DFT results

DFT (r2SCAN) run on palladium boride (Pd4B) (space group R-3m, rhombohedral) finished: cell volume per atom = 13.8 Å^3/atom
rVV10 run on perfluoronaphthalene (C10F8), at p = 0.5 GPa finished: cell volume per atom = 11.6 Å^3/atom [measured: C10F8 (P21/c) at ambient pressure: volume = 11.76 Å³/atom (100 K, diffraction)]
DFT-PBEsol run on perovskite Ti3AlN, under biaxial strain of -1.5% in the (111) plane finished: cell volume per atom = 13.5 Å^3/atom
DFT (r2SCAN) run on CdPb7Te8 (space group R3m) finished: cell volume per atom = 44.6 Å^3/atom
PET-MAD-S 1.6 (machine-learned potential) run on Hf3TiC2S2 (space group P-6m2, hexagonal) finished: cell volume per atom = 14.3 Å^3/atom
SevenNet-0 (machine-learned potential) run on Pb7STe6 (space group C2/m, monoclinic), under biaxial strain of +0.5% in the (001) plane finished: cell volume per atom = 34.3 Å^3/atom
MACE-MPA-0 (machine-learned potential) run on titanium gallium carbide (Ti6Ga2C) (space group Fm-3m, cubic) finished: cell volume per atom = 15.0 Å^3/atom
PET-OMat-S (machine-learned potential) run on Pu3Ge (space group P4mm) (remark: doubtful) finished: cell volume per atom = 21.8 Å^3/atom
MS-PBEl run on Rb2UO4 (space group Cmmm) finished: cell volume per atom = 24.7 Å^3/atom
DFT (r2SCAN) run on intermetallic NbCu2CoAl2 (space group Pmma, orthorhombic) finished: cell volume per atom = 13.0 Å^3/atom
EAM (force field) run on intermetallic Ta2W3Mo2 (space group R-3m, rhombohedral) finished: cell volume per atom = 16.4 Å^3/atom
PET-MAD-S 1.6 (machine-learned potential) run on K6H4ClF (space group C2/m, monoclinic) finished: cell volume per atom = 23.4 Å^3/atom
DFT (LDA) run on alpha-TiCl3 (space group R-3) finished: cell volume per atom = 20.5 Å^3/atom [measured: volume = 24.04 Å³/atom (diffraction)]
DFT-PBEsol run on Pb3SnSe4 (space group C2/m), at 1 GPa finished: cell volume per atom = 27.4 Å^3/atom
DFT-PBEsol run on beryllium zinc telluride (BeZnTe2) (space group P-4m2, tetragonal), under biaxial strain of +1.5% in the (001) plane finished: cell volume per atom = 25.3 Å^3/atom
DFT (r2SCAN) run on Ni2In-type calcium hydride, relaxed from Cmcm finished: cell volume per atom = 11.1 Å^3/atom [measured: CaH2 (Pnma): volume = 11.98 Å³/atom (diffraction)]
DFT-PBEsol run on intermetallic Ir3Fe3Pt (space group Cmcm, orthorhombic) finished: cell volume per atom = 13.0 Å^3/atom
MACE-MPA-0 (machine-learned potential) run on strontium lead oxide (Sr2Pb3O8) (space group C2/m, monoclinic) finished: cell volume per atom = 17.0 Å^3/atom
SevenNet-l3i5 (machine-learned potential) run on Ba2Zn2GeSn (space group P-6m2) finished: cell volume per atom = 30.5 Å^3/atom
DFT (LDA) run on L12 Fe3Ge finished: cell volume per atom = 11.1 Å^3/atom [measured: Fe3Ge (P63/mmc): volume = 12.21 Å³/atom (diffraction)]
DFT-PBEsol run on intermetallic ZrNbZn6 (space group Cmmm, orthorhombic), P4/mmm site ordering finished: cell volume per atom = 15.3 Å^3/atom
PET-OMat-S (machine-learned potential) run on indium copper antimonide (In2CuSb) (space group Amm2, orthorhombic) finished: cell volume per atom = 26.5 Å^3/atom
SevenNet-l3i5 (machine-learned potential) run on RbKBa2Sb2 (space group P-6m2) finished: cell volume per atom = 40.7 Å^3/atom
hybrid DFT (HSE06) run on intermetallic TiRhPtCu (space group Pmmm, orthorhombic), at p = 6 GPa finished: cell volume per atom = 13.4 Å^3/atom